Within GGA-PBEsol, LiO3Sb (space group R-3) is found to have a static dielectric constant κ of 10.

buetschliite (C2CaK2O6) (-2% equibiaxial strain in (10-10)) was studied in GGA-PBEsol, where its static dielectric constant κ equals 7.

Within GGA-PBEsol, chalcopyrite AlCuSe2 (+3% equibiaxial strain in (001)) (remark: doubtful) is found to have a static dielectric constant κ of 10. In experiments on unstrained AlCuSe2 (I-42d), the static permittivity is 8.28 (in the basal plane, polarised infrared reflectivity).

Within PBE+D3(BJ), AlBNP (space group R3m) is found to have a static dielectric constant κ of 10.

Within GGA-PBE, Al2AsGa2P3 (space group Amm2) ([010] axis strained by +2.4%, remaining dimensions unchanged) is found to have a static dielectric constant κ of 13.

Within GGA-PBEsol, NaH (space group Fm-3m) is found to have a static dielectric constant κ of 9.

Within GGA-PBEsol, Mg4GeSnO8 (space group P2/m) is found to have a static dielectric constant κ of 12.

2H-GaP (+1.5% equibiaxial strain in (0001)) was studied in GGA-PBE (remark: doubtful), where its static dielectric constant κ equals 13. In experiments on unstrained GaP (zincblende, F-43m), the static permittivity is 11.1 (300 K).

Within GGA-PBEsol, Cd2Mg2SeTe3 (space group Fmm2) ((001) in-plane biaxial strain of +2.4%, no out-of-plane cell relaxation) (remark: doubtful) is found to have a static dielectric constant κ of 10.

Within GGA-PBEsol, O2Zr (space group Pca2_1) is found to have a static dielectric constant κ of 26. In experiments on O2Zr (phase not stated), the static permittivity is 25 (gate dielectric).

Within GGA-PBEsol, 8H-SiC (space group P63mc) (+3% biaxial strain in the (0001) plane) is found to have a static dielectric constant κ of 11. Experiment gives unstrained SiC (6H, P63mc) a static permittivity of 10 (300 K).

Within GGA-PBEsol, hexagonal TeZn (space group P6_3mc) (remark: doubtful) is found to have a static dielectric constant κ of 11. Experimentally, TeZn (zincblende, F-43m) has a static permittivity of 10.4.